With HSE12s, we obtain for Hf2 N1 Zr1 (Cmmm) a calculated VBM–CBM gap of 0.00 eV. Calculations on HfS2 (Fd-3m) with HSEsol yield a calculated VBM–CBM gap of 1.22 eV. Measurements on HfS2 (P-3m1) find a band gap of 2.02 eV (300 K, transmittance and thermoreflectance). Calculations on Ag1 Ni3 Sb1 Sn2 (Cm) with r2SCAN yield a calculated VBM–CBM gap of 0.00 eV. Calculations on 4H-zinc(II) sulfide (P63mc) (+0.5% biaxial strain in the (11-20) plane) with DD-PBE0 yield a calculated VBM–CBM gap of 3.25 eV. In the lab, unstrained ZnS (4H, P63mc) shows a band gap of 3.85 eV. Calculations on As1 Nb6 Sn2 (P-62m) with HSE06 yield a calculated VBM–CBM gap of 0.00 eV. Calculations on Ge3 Ni1 Pt2 Zr3 (P3m1) with HSE06 yield a calculated VBM–CBM gap of 1.17 eV. With HSE06, we obtain for Ag3 La4 Pd1 (Pmm2) (-1.5% biaxial strain in the (001) plane) a calculated VBM–CBM gap of 0.00 eV. Calculations on F6 Sr2 Zn1 (I4/mmm) with TASK yield a calculated VBM–CBM gap of 6.86 eV. With LDA, we obtain for Co1 Pd1 (R-3m) (at 3 GPa) a calculated VBM–CBM gap of 0.00 eV. Experimentally, Pd0.5Co0.5 (alloy) at ambient pressure has a band gap of 0 eV (metallic, no gap). With PBEsol+DMFT, we obtain for Cr2 Hf4 Ir1 Rh1 (P4/mmm) a calculated VBM–CBM gap of 0.00 eV. With WC, we obtain for Pd1 Si3 Zr3 (C2/m) a calculated VBM–CBM gap of 0.00 eV. Calculations on corundum-type indium sesquioxide (R-3c) (+4.5% shear strain between [1-100] and [11-20]) with DD-RSH-CAM yield a calculated VBM–CBM gap of 3.51 eV. In experiments on unstrained In2O3 (rhombohedral (corundum-type), from the matched diffraction card and hexagonal indexing, R-3c), the optical gap is 3.08 eV (powder, UV-visible absorption). Calculations on spinel trisilicon tetranitride (+1.6% uniaxial strain along [110]) with r2SCAN yield a calculated VBM–CBM gap of 3.72 eV. When unstrained Si3N4 (γ, spinel, Fd-3m) is measured, the band gap is 5.05 eV. Calculations on C5H12Cl2N4OZn (P-1) (at 3 GPa) with HSE06+D3(BJ) yield a calculated VBM–CBM gap of 5.64 eV. Calculations on N4 Nb1 O2 Sc2 Ta1 (Pm) with B3LYP yield a calculated VBM–CBM gap of 3.72 eV. With DD-RSH-CAM, we obtain for S3 Se1 Sn2 (C2/m) a calculated VBM–CBM gap of 1.97 eV.